First-principles data

| crystal | space group | system | theory | result | lab value |
|---|---|---|---|---|---|
| tetragonal AlCu | #129 | - | PBE | V/N 13.8 Å3/atom | AlCu (C2/m): volume = 14.03 Å³/atom (diffraction) |
| In2AlN3 | I-4m2 | - | r2SCAN | hole effective mass (harmonic mean over directions) 0.272 m_0 | - |
| trigonal ScAgSe2 | #164 | +0.75% biaxial strain in the (0001) plane | PBEsol | hole effective mass (harmonic mean over directions) 0.234 m_0; E_strain 0.822 meV atom⁻¹; average in-plane stress (tensile positive) 0.872 GPa | - |
| Lu | P63/mmc | - | PBEsol | ρ 10.56 g/cm^3; average distance from each atom to its closest neighbor 3.332 Å; unit cell dimension a 3.447 Å; unit-cell parameter c 5.345 Å; mean Lu-site bond distance (CN = 12) 3.390 Å | density = 9.84 g/cm³ (α, hcp, 293 K), a = 3.51, c = 5.567 Å (diffraction) |
| face-centered cubic Ti | - | at 8 GPa | LDA | V/N 15.2 Å3/atom | Ti (P63/mmc) at ambient pressure: volume = 17.66 Å³/atom (diffraction) |
| rock-salt CdS | Fm-3m | - | PBE | total energy per atom referenced to the wurtzite (B4) structure 140.9 meV atom⁻¹ | - |
| zinc-blende GaAs | #216 | -1.2% uniaxial strain along [110] | PET-OMAD-S (machine-learned potential) | V/N 22.6 Å3/atom | unstrained GaAs (F-43m): volume = 22.59 Å³/atom (diffraction) |
| ScNi | Pm-3m | - | LDA | V/N 14.6 Å3/atom | volume = 15.94 Å³/atom (diffraction) |